[BEEF-vdW] ordered Ga0.25Al0.75P0.75Sb0.25 (space group No. 38): volume = 23.0 Å³ per atom
[HSE06] ordered Cd0.5Hg0.5S0.25Se0.25Te0.5 (space group No. 38): volume = 31.3 Å³ per atom
[LDA] Sn2PbSi (space group No. 156): volume = 31.0 Å³ per atom
[PBEsol] Rb2Li2SrP2 (space group R-3m): wavenumber of the lowest-lying optical phonon at the Brillouin zone centre (negative if imaginary) = 45.61 1/cm
[PBEsol] Na2ZnSnS4 (space group No. 121): total (electronic + ionic) dielectric constant = 7.5
[BEEF-vdW] SrMgPtGe2 (space group No. 119), (001) in-plane biaxial strain of +0.75%: mean density of states in a window of roughly ±0.2 eV centred on EF = 0.364 states/eV per atom, strain energy per atom = 0.772 meV per atom, average in-plane stress (tensile positive) = 0.788 GPa
[r2SCAN] Ba3GeO (space group No. 74): formation energy per atom = -1.51 eV atom⁻¹
[r2SCAN] KLiCdO2 (space group P3m1): volume = 14.5 Å³ per atom
[r2SCAN] CuNiGaAl (space group No. 99): phonon-induced electrical resistivity parallel to the basal plane at 300 K = 6.947 μΩ·cm, phonon-limited resistivity along the c axis at 300 K = 8.551 μΩ·cm, electron-phonon coupling strength λ = 0.300, electronic mean free path at T = 300 K = 16.66 nm
[r2SCAN] YLiSSe (space group Cmm2) (remark: without LO-TO splitting): highest-frequency Γ mode without LO–TO splitting = 364 1/cm
[PBEsol] TaFeIr2 (space group No. 119) (remark: not the ground state): bulk modulus B0 = 286 GPa
[r2SCAN] LaGaSi (space group No. 12): formation energy per atom = -0.63 eV atom⁻¹
[PBEsol] Be2Zn3CdSe2Te4 (space group C2): wavenumber of the lowest-lying optical phonon at the Brillouin zone centre (negative if imaginary) = 43.75 1/cm
[r2SCAN-L] Pd3CuIn2 (space group P4/mmm): formation energy per atom = -0.40 eV atom⁻¹
[r2SCAN] In4NPAs2 (space group No. 160), under uniaxial strain of -2% in the [1-100] direction: average Poisson strain = 0.629 %
[HSE06] Zr2PdAl3 (space group No. 166), under uniaxial strain of +1.5% in the [1-100] direction: theoretical bandgap energy = 0.00 eV
[r2SCAN] ordered In0.8Al0.2Sb0.6P0.4 (space group No. 8): wavenumber of the lowest-lying optical phonon at the Brillouin zone centre (negative if imaginary) = 40.53 1/cm
[r2SCAN+SOC] Fe2AlB2 (space group No. 65): magnetic moment = 0.60 μB per atom; vs experimental value: net moment 0.48 μB/atom (at 2 K, by magnetometry, on a single crystal)
[MS2] β1-Cu3Al (space group No. 225): theoretical bandgap energy = 0.00 eV
[HSE06] Ta3Ru4Cu (space group No. 47), +4.5% [001] uniaxial strain, lateral dimensions fixed (remark: without LO-TO splitting): highest-frequency Γ mode without LO–TO splitting = 221 1/cm
[HSE06] Cd2Mg4S5O (space group No. 8) (remark: doubtful: it includes the strain energy of another functional's geometry): mixing energy relative to CdMg2O3 and CdMg2S3 in the P3m1 structure = 44.81 meV per atom
[r2SCAN+SOC] BaAs3 (space group No. 12), (001) in-plane biaxial strain of +1.6%: mean density of states in a window of roughly ±0.2 eV centred on EF = 0.042 states/eV per atom
[r2SCAN+rVV10] beryllium sulphide (space group No. 164): volume = 15.8 Å³ per atom
[PET-OMat-S (machine-learned potential)] Cd4Al2AsPN8 (space group Pm): volume = 12.9 Å³ per atom